Calculated properties

Al2CoMn in No. 123, (110) slab
functional: r²SCAN
work function φ: 4.7 eV

FeSc3 in No. 63, (021) slab
functional: r²SCAN
work function φ: 2.9 eV

CrCsN2 in No. 227, (111) slab
functional: r²SCAN
work function φ: 1.9 eV

RhMgP in No. 189, (20-21) slab
functional: r²SCAN
work function φ: 4.2 eV

Ir3Ca2O8 in No. 166, (0001) slab
functional: r²SCAN
work function φ: 2.7 eV

NbCaO3 in No. 62, (100) slab
functional: r²SCAN
work function φ: 2.9 eV

Sn2Fe in No. 180, (20-21) slab
functional: r²SCAN
work function φ: 4.3 eV

A15 V3Si in No. 223, (111) slab
functional: r²SCAN
work function φ: 3.9 eV
experiment: V3Si (A15 (beta-tungsten structure), Pm-3n): work function = 4.4 eV ((001) face, previous measurement quoted)

FeB-type ZrGe, (001) slab
functional: r²SCAN
work function φ: 3.8 eV

L12 Au3Li, (111) slab
functional: r²SCAN
work function φ: 4.6 eV

InZrPd2 in No. 225, (110) slab
functional: r²SCAN
work function φ: 4.0 eV

Y4C5 in No. 55, (110) slab
functional: r²SCAN
work function φ: 3.5 eV

Bi2Au2Ca3 in No. 65, (131) slab
functional: r²SCAN
work function φ: 3.5 eV

TiSm3Sb5 in No. 193, (21-30) slab
functional: r²SCAN
work function φ: 3.6 eV

CuRhZr in No. 63, (001) slab
functional: r²SCAN
work function φ: 4.2 eV

AlMn2 in No. 139, (110) slab
functional: r²SCAN
work function φ: 4.5 eV

Sm2Dy3Ge4 in P21/c, (11-3) surface
functional: r²SCAN
work function φ: 3.3 eV

IrZr2 in No. 140, (301) slab
functional: r²SCAN
work function φ: 3.6 eV

HfHoB4 in No. 191, (0001) slab
functional: r²SCAN
work function φ: 3.1 eV

SnGa2Fe8 in No. 12, (201) slab
functional: r²SCAN
work function φ: 4.5 eV

V5Ge3 in No. 140, (101) slab
functional: r²SCAN
work function φ: 4.2 eV

Sc2SiSe in No. 141, (001) slab
functional: r²SCAN
work function φ: 4.2 eV

La5Te5S2 in No. 12, (101) slab
functional: r²SCAN+rVV10
work function φ: 3.9 eV

Al2Cu5Pd in No. 123, (111) slab
functional: r²SCAN
work function φ: 4.7 eV